Experiment gives unstrained Sb2SeTe2 (rhombohedral tetradymite-type, R-3m) a highest zone-centre phonon of 168 cm⁻¹ (300 K, polarised micro-Raman). With SevenNet-l3i5+D3(BJ) (machine-learned potential), we obtain for tetradymite-type Sb₂SeTe₂ (biaxially strained by +2% in the (0001) plane, cell otherwise fixed) (remark: without LO-TO splitting) a highest phonon wavenumber at q = 0 (without LO–TO splitting) of 175 1/cm.

With PBEsol, we obtain for NbVMoO₈ in Cm a conduction-band effective mass of 1.04 m0.

With PBE, we obtain for ordered Cd₀.₅Hg₀.₅S₀.₅Te₀.₅ in P3m1 (biaxially strained by +1.6% in the (0001) plane, cell otherwise fixed) an energy difference ΔE with respect to the unstrained lattice of 4.302 meV/atom and an average in-plane stress (σxx + σyy)/2 (tensile > 0) of 1.304 GPa.

Measurements on unstrained LiCl (Fm-3m) find a band gap of 9.33 eV. Calculations on B1 LiCl (-1% isotropic strain within the (001) plane) with GW (G₀W₀@PBE) yield a computed Eg^dir of 9.137 eV.

Calculations on ScAlO₃ in R3c (+2% isotropic strain within the (0001) plane) with PBE yield a harmonic average of the effective mass of holes over crystal directions of 1.006 m0, an energy difference ΔE with respect to the unstrained lattice of 10.80 meV/atom and an average in-plane stress (σxx + σyy)/2 (tensile > 0) of 8.712 GPa.

With GLLB-SC, we obtain for SnSi4Ge5 in I-4 a harmonic average of the effective mass of holes over crystal directions of 0.143 m0.

With PET-OMat-S (machine-learned potential), we obtain for HfMoSi₂C₄ in P3m1 a lowest zone-centre optic mode frequency (negative when imaginary) of 54.29 1/cm.

Calculations on ordered Ge₀.₅Si₀.₅O₂ in Imm2 (pressurized to 7.5 GPa) with PBE yield a V/N of 15.8 Å³/atom.

Calculations on ordered Sc₀.₇₅Al₀.₂₅N in R3̄m with PET-OMat-S (machine-learned potential) yield an elastic stiffness c44 of 129.9 GPa.

With LDA, we obtain for Fe₅Co₄Mn in P4/mmm a V/N of 10.5 Å³/atom.

With PBE+U, we obtain for Cu₂V₃NbO₈ in R3̄m a maximum spin magnetic moment on a single atom of 1.880 μB.

Calculations on CdPbPCl in P3m1 with PET-OMat-S (machine-learned potential) (remark: doubtful: it includes the strain energy of another functional's geometry) yield a formation energy per atom of -0.21 eV atom⁻¹.

With PET-OMat-S (machine-learned potential), we obtain for ordered AlSb₀.₅As₀.₅ in P3m1 a V/N of 26.8 Å³/atom.

With PBE, we obtain for NiHfO₃ in R3̄ (remark: doubtful) a harmonic average of the effective mass of holes over crystal directions of 5.516 m0.

With PBEsol, we obtain for hexagonal ZnTiO₃ (remark: doubtful) a conduction-band effective mass of 3.09 m0.

With LDA, we obtain for hcp Ni in P6₃/mmc (remark: without LO-TO splitting) a highest phonon wavenumber at q = 0 (without LO–TO splitting) of 319 1/cm.